DFT results

GGA-PBE run on ScAl3C3 (P63/mmc) finished: K_0 = 166 GPa
r²SCAN run on Ac2Ti2As2O3 (I4/mmm) finished: K_0 = 91 GPa
r²SCAN run on WLiN2 (P63/mmc), without spin polarization finished: K_0 = 179 GPa
r²SCAN+rVV10 run on PtScP (F-43m) finished: K_0 = 143 GPa
r²SCAN run on LuYZr2N4 (P4/mmm) finished: K_0 = 220 GPa
r²SCAN run on ReCoOs (Ama2), no spin finished: K_0 = 374 GPa
r²SCAN run on ScMgS2 (R-3m) finished: K_0 = 90 GPa
r²SCAN run on YAu9 (C2/m) finished: K_0 = 134 GPa
r²SCAN+rVV10 run on Cu2YNaO4 (P21/m) finished: K_0 = 98 GPa
r²SCAN run on ThSe (Fm-3m), no spin finished: K_0 = 107 GPa; vs experiment: ThSe (Fm-3m): bulk modulus 125 GPa (high-pressure X-ray diffraction)
GGA-PBE run on Zr5Ga2N3 (R-3m) finished: K_0 = 159 GPa
r²SCAN+rVV10 run on Cd2B2O5 (P-1) finished: K_0 = 111 GPa
r²SCAN run on KB2C (I4/mmm) finished: K_0 = 59 GPa
GGA-PBE run on Ir3Lu5 (P63/mcm) finished: K_0 = 96 GPa
r²SCAN run on CoFe3B4 (Pmm2) finished: K_0 = 258 GPa
r²SCAN+rVV10 run on Tl2InBr3 (Cmcm) finished: K_0 = 21 GPa